DFT results

Compound, Symmetry, System, Functional, Result, expt.
ScAgV2O7, C2, -, DFT-HSE06, cell length a 7.315 Å; unit-cell parameter b 8.640 Å; cell length c 4.933 Å, -
L12 CrPd3, -, -, DFT-r2SCAN, cell length a 3.894 Å, -
HfAgZn, I4mm, -, DFT-r2SCAN, cell length a 3.097 Å; cell length c 10.92 Å; ρ_calc 11.15 g/cm^3; mean nearest-neighbour (NN) spacing 2.759 Å; shortest nearest-neighbor distance 2.715 Å, -
La2OSe2, Ibam, "point defect Sb_Se, 1 in every 12 substituted", DFT-PBEsol, cell length a 6.531 Å; unit-cell parameter b 12.16 Å; cell length c 6.010 Å; average distance from the impurity site to the 7 nearest atoms 3.244 Å; lattice volume change on a per-atom basis 1.493 %, -
orthorhombic BeSiN2, Pna21, "point defect Sn_Si, 1 in every 8 substituted", DFT-r2SCAN, cell length a 5.039 Å; unit-cell parameter b 5.805 Å; cell length c 4.728 Å; average distance from the impurity site to the 4 nearest atoms 2.001 Å; lattice volume change on a per-atom basis 3.706 %, -
wolframite-type ScTaO4, P2/c, "point defect Mo_Ta, 1 in every 4 substituted", DFT-r2SCAN, cell length a 4.815 Å; unit-cell parameter b 5.677 Å; cell length c 5.086 Å; average distance from the impurity site to the 6 nearest atoms 1.986 Å; lattice volume change on a per-atom basis -0.548 %, -
Sc4RuCo3, P4/mmm, "point defect Ta_Sc (next to 8 Co), 1 in every 16 substituted", DFT-PBEsol, cell length a 3.108 Å; cell length c 12.30 Å; average distance from the impurity site to the 8 nearest atoms 2.571 Å; lattice volume change on a per-atom basis -0.062 %, -
Ti2NbSi6, C222, -, DFT-r2SCAN, cell length a 4.746 Å; unit-cell parameter b 8.194 Å; cell length c 6.564 Å, -
Zn6S4SeTe, Cm, -, DFT-r2SCAN, cell length a 13.04 Å; unit-cell parameter b 3.937 Å; cell length c 11.09 Å, -
paramelaconite (Cu4O3), -, "point defect Li_Cu (4-fold site), 1 in every 16 substituted", DFT-r2SCAN, cell length a 5.786 Å; cell length c 9.804 Å; average distance from the impurity site to the 4 nearest atoms 1.970 Å; lattice volume change on a per-atom basis -1.033 %, -
WMoO4, P-6m2, "point defect Cr_W, +2% (0001) epitaxial strain, dopant fraction 1/4", rev-vdW-DF2, cell length a 2.881 Å; cell length c 9.842 Å; average distance from the impurity site to the 6 nearest atoms 2.029 Å; lattice volume change on a per-atom basis -0.816 %, -
YAgHfS4, Imma, "point defect Ta_Hf, 25% Ta substitution", DFT-r2SCAN, cell length a 7.447 Å; unit-cell parameter b 7.919 Å; cell length c 10.97 Å; average distance from the impurity site to the 6 nearest atoms 2.492 Å; lattice volume change on a per-atom basis -1.371 %, -
YZrMo4, F-43m, "point defect Nb_Zr, 1 in every 4 substituted", DFT-r2SCAN, cell length a 7.669 Å; average distance from the impurity site to the 16 nearest atoms 3.200 Å; lattice volume change on a per-atom basis -0.833 %, -
Co2N, -, "(100) film, about 8 Å thick", DFT-PBEsol, cell length a 2.792 Å; unit-cell parameter b 4.485 Å; mean nearest-neighbour (NN) spacing 1.840 Å; vertical distance between the top and bottom atoms 7.385 Å, -
Bi4Sb2Se4Te5, P1, "point defect Pb_Sb (next to 4 Se and 2 Te), 1 in every 4 substituted", r2SCAN+D3(BJ), cell length a 4.242 Å; unit-cell parameter b 10.46 Å; cell length c 11.28 Å; average distance from the impurity site to the 6 nearest atoms 3.099 Å; lattice volume change on a per-atom basis -0.174 %, -
PtNi3, I4/mmm, -, DFT-r2SCAN, cell length a 3.626 Å; cell length c 14.45 Å, -
PtSbSe, P3m1, -, DFT-r2SCAN, cell length a 3.915 Å; cell length c 4.986 Å, -
Ga4NPAs2, Pmm2, "C substituting for N, 1 in 4", DFT-r2SCAN, cell length a 3.720 Å; unit-cell parameter b 7.577 Å; cell length c 5.356 Å; average distance from the impurity site to the 4 nearest atoms 2.033 Å; lattice volume change on a per-atom basis 0.135 %, -
Ru2Co5Cu5, P3m1, -, DFT-PBEsol, cell length a 2.543 Å; cell length c 24.42 Å, -
LuPtAs, P63/mmc, "Al substituting for Pt, 1 in 12", DFT-r2SCAN, cell length a 4.215 Å; cell length c 15.19 Å; average distance from the impurity site to the 3 nearest atoms 2.468 Å; lattice volume change on a per-atom basis 0.864 %, -
Zn2CdTe3, Cmc21, "point defect In_Zn, 25% In substitution", DFT-r2SCAN, cell length a 13.54 Å; unit-cell parameter b 7.818 Å; cell length c 7.405 Å; average distance from the impurity site to the 4 nearest atoms 2.982 Å; lattice volume change on a per-atom basis 6.575 %, -
RbAg3Se2, C2/m, -, DFT-HSE06, cell length a 16.82 Å; unit-cell parameter b 4.449 Å; cell length c 9.062 Å; ρ_calc 6.096 g/cm^3; mean nearest-neighbour (NN) spacing 2.773 Å; β (conventional cell) 114.3 °, "a = 16.654, b = 4.407, c = 8.854 Å (diffraction, on the paper's own axes)"
IrAlF6, R-3, -, DFT-HSE06, cell length a 4.992 Å; cell length c 13.13 Å, -
MnGa2S4, R3m, -, rev-vdW-DF2, cell length a 3.668 Å; cell length c 36.53 Å; ρ_calc 3.777 g/cm^3; mean nearest-neighbour (NN) spacing 2.325 Å; average interlayer distance d 12.18 Å, "MnGa2S4 (α, C2/c): density 3.6 g/cm³ (X-ray density)"
L10 NbIr, -, "point defect Sc_Nb, 1 in every 16 substituted", DFT-r2SCAN, cell length a 2.876 Å; cell length c 3.844 Å; average distance from the impurity site to the 12 nearest atoms 2.860 Å; lattice volume change on a per-atom basis 0.396 %, -
brownmillerite Sr2In2O5, Ima2, "K substituting for Sr, 25% K", DFT-r2SCAN, cell length a 15.86 Å; unit-cell parameter b 6.204 Å; cell length c 5.743 Å; average distance from the impurity site to the 7 nearest atoms 2.798 Å; lattice volume change on a per-atom basis 0.611 %, -
rock-salt InP, Fm-3m, "point defect Hf_In, 6.25% Hf substitution", DFT-r2SCAN, cell length a 5.490 Å; average distance from the impurity site to the 6 nearest atoms 2.671 Å; lattice volume change on a per-atom basis -0.274 %, -
tetragonal SrTiO3, -, "point defect C_O (4-fold site), 1 in every 24 substituted", DFT-HSE06, cell length a 5.559 Å; cell length c 7.793 Å; average distance from the impurity site to the 2 nearest atoms 2.072 Å; lattice volume change on a per-atom basis 1.981 %, -
Co5Ag3, P3m1, -, DFT-r2SCAN, cell length a 2.655 Å; cell length c 17.55 Å, -
A15 Mo3Sn, -, "point defect Y_Mo, 1 in every 24 substituted", DFT-r2SCAN, cell length a 5.124 Å; average distance from the impurity site to the 14 nearest atoms 3.025 Å; lattice volume change on a per-atom basis 1.831 %, -
K4Cu2AsSb, Amm2, "point defect Ge_As, 1 in every 4 substituted", DFT-r2SCAN, cell length a 6.199 Å; unit-cell parameter b 10.35 Å; cell length c 7.607 Å; average distance from the impurity site to the 2 nearest atoms 2.329 Å; lattice volume change on a per-atom basis 0.991 %, -
NaBa3BiO6, R-3c, "point defect F_O, 1 in every 24 substituted", DFT-HSE06, cell length a 10.44 Å; cell length c 12.15 Å; mean distance between the dopant and the closest atom 2.541 Å; lattice volume change on a per-atom basis 1.277 %, -